First-principles data

CsCu3S2 (No. 12) by PET-OMat-S (machine-learned potential) (remark: without LO-TO splitting) => highest Γ-point phonon frequency 312 cm-1
8H-zinc monosulfide, -1.2% biaxial strain in the (10-10) plane by PBEsol (remark: without LO-TO splitting) => highest Γ-point phonon frequency 345 cm-1; vs lab value: unstrained ZnS (F-43m): highest zone-centre phonon 277.5 cm⁻¹ (16 K, Raman scattering)
KF (P63/mmc) by r2SCAN (remark: without LO-TO splitting) => highest Γ-point phonon frequency 223 cm-1; vs lab value: KF (Fm-3m): highest zone-centre phonon 185.8 cm⁻¹
AgAlSe2 (P3m1) by PBEsol (remark: without LO-TO splitting) => highest Γ-point phonon frequency 360 cm-1
Sr2HfS4 (No. 55), -0.5% uniaxial strain along [010] by PBEsol (remark: without LO-TO splitting) => highest Γ-point phonon frequency 331 cm-1
Rn (No. 194), at 3 GPa by PET-MAD-S 1.6+D3(BJ) (machine-learned potential) (remark: without LO-TO splitting) => highest Γ-point phonon frequency 73 cm-1
half-Heusler HfPtGe, +1.2% uniaxial strain along [001] by optB88-vdW (remark: without LO-TO splitting) => highest Γ-point phonon frequency 180 cm-1
gallium monosulfide (No. 58) by PBEsol (remark: without LO-TO splitting) => highest Γ-point phonon frequency 389 cm-1; vs lab value: GaS (β, P63/mmc): highest zone-centre phonon 360.7 cm⁻¹ (298 K, A1g mode, Raman)